N12 gives BaSrW$_2$O$_8$ [I-4m2] a cell volume per atom of 17.9 A^3/atom.

LDA (VWN) gives Sn$_2$MoS$_2$Se$_4$ [P-3m1] a density of electronic states g(E) within roughly 0.2 eV on either side of the Fermi level of 0.543 states/eV per atom and a maximum atom-resolved spin moment of 0.000 μB.

r²SCAN+rVV10 predicts that MgCr$_2$O$_5$ [Cmcm] has a cell volume per atom of 12.3 A^3/atom.

r²SCAN predicts that HfNb$_3$CN$_3$ [Pm-3m] has a formation enthalpy of -1.21 eV/atom.

PBEsol+SOC predicts that Bi$_4$As$_2$SeS$_3$ [Cm] (remark: doubtful: it includes the strain energy of another functional's geometry) has a formation enthalpy of -0.17 eV/atom.

PBEsol gives TiC (titanium carbide) [P-6m2] (in the TiN lattice) (remark: without LO-TO splitting) a highest Γ-point phonon frequency of 415 cm^-1.

HSEsol gives HfPb$_2$GeO$_8$ [Cmm2] (in the HfSn$_2$GeO$_8$ lattice) a calculated smallest direct gap of 2.483 eV.

r²SCAN+rVV10 gives LiNiAl$_2$ [Fm-3m] (in the LiPtAl$_2$ lattice) a density of electronic states g(E) within roughly 0.2 eV on either side of the Fermi level of 0.258 states/eV per atom, a mean carrier speed at the Fermi energy of 9.354 10⁵ m/s and a maximum atom-resolved spin moment of 0.000 μB.

PET-OMAD-S (machine-learned potential) predicts that Cu$_2$AgZn [Pm] has a lowest optical-branch frequency at the BZ center (negative for an imaginary mode) of 87.85 cm^-1.

HSE06 predicts that TiTaNb [I4mm] has a lowest optical-branch frequency at the BZ center (negative for an imaginary mode) of 151.5 cm^-1.

rVV10 gives ZrWSe$_3$Te [P3m1] (at 4 gigapascals) a lowest optical-branch frequency at the BZ center (negative for an imaginary mode) of 26.15 cm^-1.

PBEsol predicts that triclinic ZnScInSSe3 [P1] has a lowest optical-branch frequency at the BZ center (negative for an imaginary mode) of 60.42 cm^-1, an average high-frequency dielectric constant of 7.014 and a n$_∞$ (orientational average) of 2.648.

HSE06 gives Fr$_2$AsOCl$_4$F [I4mm] a calculated electronic band gap of 3.39 eV.

LDA gives Al$_5$AsSb$_4$ [R3m] an electron effective mass of 0.10 m_e.

PBEsol predicts that Ca$_4$PbTe$_5$ [I4/mmm] has a formation enthalpy of -1.40 eV/atom.

PBEsol gives Ga7AlAs7P [R3m] a cell volume per atom of 22.4 A^3/atom.

r²SCAN gives Sr$_2$Fe$_2$OS$_2$Cl$_2$ [I4/mmm] (+2% [001] uniaxial strain, lateral dimensions fixed) a mean NN distance of 2.579 Å, a min. S–1NN distance of 2.675 Å and a largest S–ligand distance in the first coordination shell of 2.675 Å.

RPA@r²SCAN predicts that ZrAgCuSn [F-43m] has a formation enthalpy of -0.09 eV/atom.

TM gives BN (boron nitride) [F-43m] (under uniaxial strain of +2.4% in the [001] direction) a cell volume per atom of 6.0 A^3/atom. Measurements on unstrained BN (F-43m) find a volume of 5.91 Å³/atom (diffraction).

MS2 gives ZrMnPt [P4/nmm] (remark: not the ground state) a density of electronic states g(E) within roughly 0.2 eV on either side of the Fermi level of 0.775 states/eV per atom, a spin polarisation near the Fermi level of -47.60 % and a maximum atom-resolved spin moment of 3.996 μB.

SG4 predicts that Cs$_3$SeO$_4$H [P-43m] has a cell volume per atom of 25.4 A^3/atom.

N12 predicts that InAlSb$_2$ [P3m1] (-2.25% (0001) biaxial strain) has a cell volume per atom of 30.5 A^3/atom.

OFR2 gives BaSrLaHfO$_6$ [Cm] a cell volume per atom of 15.8 A^3/atom.

PBEsol gives Y2CoAl3 [Cm] a ρ(300 K) of 78.8 μΩ·cm.

LDA gives Pt$_2$SSe$_3$ [P-3m1] (remark: doubtful: it relaxed to a cell whose proportions differ from the given one's by over 8%) a cell volume per atom of 18.8 A^3/atom.

GFN1-xTB (tight binding) predicts that 3R-MoSe2 [R3m] (+0.75% uniaxial strain along [11-20]) has an elastic strain energy of 0.419 meV per atom and a uniaxial stress (+ tensile, − compressive) of 0.869 GPa.

r²SCAN predicts that LiCd$_2$AlO$_4$ [I-42m] (in the LiZn$_2$AlO$_4$ lattice) has a lowest optical-branch frequency at the BZ center (negative for an imaginary mode) of 102.0 cm^-1, an average high-frequency dielectric constant of 3.751, a n$_∞$ (orientational average) of 1.937 and a birefringence Δn (n$_e$ − n$_o$) of 0.031.

PBEsol predicts that Mg$_5$ZnO$_6$ [R32] has a calculated electronic band gap of 2.67 eV.

PBEsol predicts that B2 MgAg [Pm-3m] has a bulk modulus of 72 GPa. When it is measured, the bulk modulus is 67.6 GPa (beta', single crystal, 150 K, from single-crystal elastic constants).

r²SCAN predicts that Sr4Y3Sc5O16 [Pm] has an average high-frequency dielectric constant of 4.065 and a n$_∞$ (orientational average) of 2.016.

PBEsol predicts that α-quartz silica [P3$_2$21] has an average high-frequency dielectric constant of 2.496, a n$_∞$ (orientational average) of 1.580 and a birefringence Δn (n$_e$ − n$_o$) of 0.010. Experiment gives it an electronic permittivity of 2.4 (α-quartz), a refractive index of 1.54 (quartz, rounded) and a size of the birefringence of 0.0092 (α-quartz, single crystal, at 550 nm).

r²SCAN+D3(BJ)-ATM gives chalcopyrite ZnSiP2 [I-42d] a lowest optical-branch frequency at the BZ center (negative for an imaginary mode) of 108.7 cm^-1, an average high-frequency dielectric constant of 9.479 and a n$_∞$ (orientational average) of 3.079. Measurements on it find an electronic permittivity of 9.4 (in the basal plane) and a refractive index of 3.06 (at 900 nm, in the basal plane, 300 K).